formula  space group  system  observed  functional  remark  result
Ni3Sb  Pm-3m  -  -  GGA-PBEsol  -  electronic DOS in a window of about ±0.2 eV centered on the Fermi energy 0.875 states/eV per atom; ⟨v$_F$⟩ 2.666 10⁵ m/s
TiVO$_4$  I$\bar{4}$m2, no. 119  at 8 GPa  -  DFT-LDA  -  electronic DOS in a window of about ±0.2 eV centered on the Fermi energy 0.479 states/eV per atom; electron spin polarization in an energy window around E$_F$ 77.21 %; maximum spin magnetic moment on a single atom 0.718 Bohr magnetons
Nb$_2$V$_2$CN$_3$  Cmmm, no. 65  -  -  GGA-PBEsol  -  electronic DOS in a window of about ±0.2 eV centered on the Fermi energy 0.571 states/eV per atom
GdPtBi  P4$_2$/mmc, no. 131  -  -  LDA (VWN)  doubtful  electronic DOS in a window of about ±0.2 eV centered on the Fermi energy 0.856 states/eV per atom; electron spin polarization in an energy window around E$_F$ -35.56 %
ZrSn$_2$Se$_6$  C2/m, no. 12  fixed TiSn$_2$Se$_6$ cell  -  rev-vdW-DF2  -  electronic DOS in a window of about ±0.2 eV centered on the Fermi energy 0.213 states/eV per atom
SmB5P  P4mm  -  -  GGA-PBE  -  electronic DOS in a window of about ±0.2 eV centered on the Fermi energy 1.082 states/eV per atom; electron spin polarization in an energy window around E$_F$ 76.46 %; maximum spin magnetic moment on a single atom 5.515 Bohr magnetons
L12 Fe$_3$Ge  -  -  ordered moment 2.2 μB (for Fe, by magnetisation measurements)  r²SCAN  -  electronic DOS in a window of about ±0.2 eV centered on the Fermi energy 0.395 states/eV per atom; ⟨v$_F$⟩ 5.298 10⁵ m/s; electron spin polarization in an energy window around E$_F$ 7.27 %; maximum spin magnetic moment on a single atom 2.710 Bohr magnetons
In2PbP2  Cmcm  -0.8% uniaxial strain along [100]  -  GGA-PBE  doubtful: the k-mesh, or the interpolation on it, may be too coarse  electronic DOS in a window of about ±0.2 eV centered on the Fermi energy 0.286 states/eV per atom
Ca$_2$LiGe  F$\bar{4}$3m, no. 216  -  -  GGA-PBEsol  -  electronic DOS in a window of about ±0.2 eV centered on the Fermi energy 0.633 states/eV per atom
AgCu$_2$Al  F$\bar{4}$3m, no. 216  at 6 GPa  -  GGA-PBEsol  -  electronic DOS in a window of about ±0.2 eV centered on the Fermi energy 0.256 states/eV per atom; ⟨v$_F$⟩ 12.61 10⁵ m/s
ordered Hf$_{0.5}$Zr$_{0.5}$C  R$\bar{3}$m, no. 166  -  -  DFT-LDA  -  electronic DOS in a window of about ±0.2 eV centered on the Fermi energy 0.149 states/eV per atom
CrCoB$_8$  C2/m, no. 12  -  -  GGA-PBE  -  electronic DOS in a window of about ±0.2 eV centered on the Fermi energy 0.332 states/eV per atom
CdAl$_5$  P2/m, no. 10  -  -  r²SCAN  doubtful: the k-mesh, or the interpolation on it, may be too coarse  electronic DOS in a window of about ±0.2 eV centered on the Fermi energy 0.351 states/eV per atom
Fe$_2$O$_3$  R$\bar{3}$c, no. 167  (10$\bar{1}$0) biaxial strain, ε = +1.5%  unstrained Fe2O3 (α, corundum, R-3c): ordered moment 5 μB (for Fe, approximate, neutron diffraction)  r²SCAN  -  electronic DOS in a window of about ±0.2 eV centered on the Fermi energy 0.730 states/eV per atom; electron spin polarization in an energy window around E$_F$ -21.81 %; maximum spin magnetic moment on a single atom 3.261 Bohr magnetons
NaCl-type AlAs  -  (001)-plane biaxial strain: +3%, cell clamped out of plane  -  LAK  -  electronic DOS in a window of about ±0.2 eV centered on the Fermi energy 0.389 states/eV per atom; ⟨v$_F$⟩ 7.125 10⁵ m/s; strain energy 20.69 meV/atom; avg. in-plane stress (+ = tension) 5.475 GPa
HfCoNiSi2  I-4m2  +1% uniaxial strain along [110]  -  vdW-DF-cx  -  electronic DOS in a window of about ±0.2 eV centered on the Fermi energy 0.765 states/eV per atom; maximum spin magnetic moment on a single atom 0.001 Bohr magnetons